First-principles data

zinc-blende InP (space group F-43m), +1.2% biaxial strain in the (110) plane / vdW-DF-cx / atomic volume: 27 Å3/atom; vs experiment: unstrained InP (F-43m): volume = 25.27 Å³/atom (diffraction)
Ga3InAl2N3P3 (space group P31m, No. 157) / MACE-MPA-0 (machine-learned potential) / atomic volume: 16 Å3/atom
PdPt2 (space group P-3m1) / DFT (PBEsol) / atomic volume: 15 Å3/atom
Pd4Y3 (space group R-3, No. 148), uniaxial strain ε = +4.5% along [0001] / DFT (PBEsol) / atomic volume: 20 Å3/atom
w-AlN / DFT (PBEsol) / atomic volume: 10 Å3/atom; vs experiment: volume = 10.43 Å³/atom (diffraction)
MnP-type PtGe (space group Pnma) / DFT (PBEsol) / atomic volume: 16 Å3/atom; vs experiment: volume = 16.08 Å³/atom (diffraction)
SiSbCl (space group Ima2), at 1 GPa / PBE+D3(BJ) / atomic volume: 24 Å3/atom
SrCaMn2O5 (space group Pmmm) / MACE-MPA-0 (machine-learned potential) / atomic volume: 13 Å3/atom